Crystal & Space group & Case & Functional & Remark & Result & experiment \\
\hline
CoNiGe$_2$(100) surface & Pmn2$_1$, #31 & 6.8 Å thick film & GGA-PBE & - & surface energy σ 1.61 J/m² & - \\
ordered Si$_{0.75}$Ge$_{0.25}$O$_2$ & C2, #5 & - & GGA-PBEsol & doubtful: it includes the strain energy of another functional's geometry & E$_{form}$ -2.45 eV atom⁻¹ & - \\
Co$_3$Pt$_3$Ni$_2$ & R3m, #160 & Cu$_{\mathrm{Pt}}$ defect (next to 3 Ni and 9 Pt), 16.7% Cu-doped & GGA-PBE & - & DOS within ~0.4 eV of E$_F$ 1.208 states/eV per atom; spin polarization ratio near the Fermi energy -61.37 %; total spin magnetic moment of the cell 14.71 μ_B; max. atomic spin moment m$_s$ 1.988 μ_B & - \\
ordered In$_{0.4}$Al$_{0.6}$As(100) surface & I-4m2, #119 & 8.3 Å thick film & SevenNet-l3i5 (machine-learned potential) & - & surface energy σ 0.54 J/m² & - \\
ordered In$_{0.5}$Ga$_{0.5}$AlO$_3$ & R3, #146 & - & LDA & - & E$_{form}$ -2.56 eV atom⁻¹ & - \\
δ-GaSe & - & freestanding sheet, 2 layers thick & PBE0@PBE & - & calculated lowest direct band-gap energy E$_{dir}$ 2.921 eV & GaSe (P63mc): band gap = 2.3 eV (film, 3 layers, 77 K, scanning tunnelling spectroscopy) \\
TiSn$_2$NbS$_8$ & P3m1, #156 & As$_{\mathrm{S}}$ defect (site 2 of 8), 12.5% As-doped & PBE+D3(BJ) & - & a 3.522 Å; unit-cell parameter c 22.57 Å; average distance from the dopant site to its 3 nearest neighbors 2.632 Å; volumetric strain based on volume per atom -0.748 % & - \\
karelianite (V$_2$O$_3$) & - & (0001) surface plane, 9.5 Å thick film & r²SCAN+D3(BJ)-ATM & - & workfunction 3.29 eV & V2O3 (R-3c): work function = 4.9 eV (average for clean surface) \\
MnP-type PdGe & Pnma, #62 & Ge$_{\mathrm{i}}^{×}$ defect, 32 atoms per supercell & r²SCAN & - & DOS within ~0.4 eV of E$_F$ 0.297 states/eV per atom & - \\
InSb3Se3S3 & - & sheet & GGA-PBEsol & doubtful & E$_{vac}$ − E$_{VBM}$ 5.24 eV & - \\
ordered WS$_{1.5}$Se$_{0.5}$ & C2/m, #12 & freestanding sheet, 2 layers thick & PBEsol+D3(BJ) & - & energy of cleavage 0.92 J/m² & - \\
ScAuGe & P63mc & (10-10) surface, 11.2 Å film & GGA-PBEsol & - & mean nearest-neighbor separation 2.657 Å; slab thickness d between the centres of the outermost atoms 10.03 Å; shortest interatomic distance 2.568 Å & - \\